{"formula": "LaRu2P2 (101)", "sg": "I4/mmm", "case": "11.4 Å film", "xc": "PW91", "density of states within about 0.2 eV of the Fermi level [states/eV per atom]": 0.678}
{"formula": "6R-tantalum disulphide", "sg": "R3m", "case": "2D sheet, 2 layers", "xc": "PBE+D3(BJ)", "cleavage energy [J/m2]": 0.64}
{"formula": "SrMn2As2", "sg": "P-3m1", "case": "(11-20) surface, 4.0 Å film", "xc": "PBE", "remark": "not the ground state", "density of states within about 0.2 eV of the Fermi level [states/eV per atom]": 0.668, "spin polarisation near the Fermi level [%]": -44.66, "largest spin moment on one atom [μB]": 3.532}
{"formula": "Hf2CSi", "sg": "Imm2", "case": "B atom occupying a C lattice site, 1 in 8", "xc": "PBEsol", "substitution energy [eV]": -0.49}
{"formula": "CdH2O2", "sg": "P-3m1", "case": "neutral H vacancy, 30-atom cell", "observed": "CdH2O2 (P-3m1): band gap 4.45 eV (nanostructure, 40 nm, optical absorption)", "xc": "r²SCAN+rVV10", "calculated widest gap near the Fermi level [eV]": 1.868, "calculated gap between filled and empty levels [eV]": 0.217}
{"formula": "ordered Na0.5Li0.5NbBr6", "sg": "Pc", "case": "2D sheet, 1 layer", "xc": "r²SCAN+rVV10", "cleavage energy [J/m2]": 0.27}
{"formula": "ordered Sn0.375Si0.125Ge0.5", "sg": "P3m1", "case": "neutral vacancy on the Ge sublattice (site 2 of 4), 32-atom cell, from the pure elements", "xc": "PBE", "formation energy [eV]": 1.40}
{"formula": "ordered W0.5Mo0.5Si2", "sg": "Cmmm", "case": "neutral vacancy on the Mo sublattice, 36-atom cell", "xc": "PBEsol", "mean outward shift of the defect site's first shell of neighbours [Å]": -0.042, "largest shift of a host atom [Å]": 0.075}
{"formula": "Zn2STe", "sg": "R3m", "xc": "PBEsol", "volume [Å³/atom]": 23.5}
{"formula": "rosiaite-type strontium metaantimonate", "observed": "volume 14.35 Å³/atom (294 K, diffraction)", "xc": "r2SCAN", "volume [Å³/atom]": 14.5}
{"formula": "B2 PdCu (110)", "sg": "Pm-3m", "case": "14.7 Å film", "xc": "PBEsol", "mean distance to the nearest neighbour [Å]": 2.554, "distance between the film's outermost nuclei [Å]": 12.53, "shortest distance between two atoms [Å]": 2.539}
{"formula": "ordered Hf1.75Zr0.25CN", "sg": "Fmm2", "case": "neutral vacancy on the Hf sublattice (site 4 of 5), 32-atom cell", "xc": "PBEsol", "mean outward shift of the defect site's first shell of neighbours [Å]": 0.106, "largest shift of a host atom [Å]": 0.119}
{"formula": "yttrium orthoniobate", "sg": "P2_1", "xc": "optB86b-vdW", "mean electron effective mass [m_e]": 1.48}
{"formula": "BiAs2Sb3Se4Te5", "case": "sheet", "xc": "PBE", "remark": "doubtful", "ionization energy [eV]": 4.71}
{"formula": "L12 MnNi3", "observed": "volume 11.60 Å³/atom (diffraction)", "xc": "PBEsol", "volume [Å³/atom]": 10.8}
{"formula": "NiAs-type SnCu (10-10)", "sg": "P6_3/mmc", "case": "14.2 Å film", "xc": "PBE", "remark": "doubtful", "density of states within about 0.2 eV of the Fermi level [states/eV per atom]": 0.389}
{"formula": "PdNiSi2 (100)", "sg": "Pmn2_1", "case": "5.1 Å film", "xc": "PBEsol", "density of states within about 0.2 eV of the Fermi level [states/eV per atom]": 0.387}
{"formula": "MoGeSi (110)", "sg": "I4mm", "case": "6.9 Å film", "xc": "PBE", "density of states within about 0.2 eV of the Fermi level [states/eV per atom]": 0.693}
{"formula": "Ga4AlN5", "sg": "I-4", "case": "C substituting for N (next to 4 Ga), 1 in 15", "xc": "PBEsol", "remark": "doubtful: the moment doesn't fit the electron count, so bands are partly filled on this k-mesh", "net spin moment of the cell [μB]": 0.771, "largest spin moment on one atom [μB]": 0.173}
{"formula": "ordered Hf0.6Zr0.4S2", "sg": "C2/m", "case": "2D sheet, 2 layers", "xc": "r²SCAN+D3(BJ)", "electron affinity [eV]": 5.24}
{"formula": "CoPdSi2 (100)", "sg": "P2_1", "case": "13.9 Å film", "xc": "PBE", "work function [eV]": 4.65}
{"formula": "Tl3AsSe3", "sg": "R3m", "observed": "band gap 1.3 eV", "xc": "B3LYP", "calculated widest gap near the Fermi level [eV]": 1.965, "calculated gap between filled and empty levels [eV]": 1.965}
{"formula": "MnHgSSe (11-20)", "sg": "P3m1", "case": "6.2 Å film", "xc": "SevenNet-0 (machine-learned potential)", "surface energy [J/m2]": 0.27}
{"formula": "InGa2N3", "sg": "P3m1", "xc": "PBEsol", "lattice constant a [Å]": 3.295, "lattice constant c [Å]": 16.23}